BaEu6H2Si3B6O26 (P6mm): calculated and measured properties

Volume: calculated: r2SCAN 10.87 Å³/atom | lab: 10.87 Å³/atom (293 K, diffraction)